DFT results

In the lab, Ga0.75Al0.25As (alloy, F-43m) shows a band gap of 1.81 eV (film, 300 K, direct, reflectivity). With GW (G₀W₀@PBEsol), we obtain for ordered Ga₀.₇₅Al₀.₂₅As (space group P4̄m2) a computed band-gap energy of 1.50 eV. With DFT (LDA), we obtain for a free-standing 2D crystal of BiCl₃ a CBM depth below vacuum of 4.52 eV. Experiment gives unstrained CaBr2 (Pnnm) a volume of 32.74 Å³/atom (diffraction). Calculations on CaCl2-type CaBr2 (space group Pnnm) (-2.4% biaxial strain in the (100) plane) with DFT-PBEsol yield a volume of 31.3 A^3/atom. With DFT (LDA), we obtain for MgZnCl4 (space group C2/m) (+1.6% biaxial strain in the (100) plane) an electron band mass of 0.42 m_0.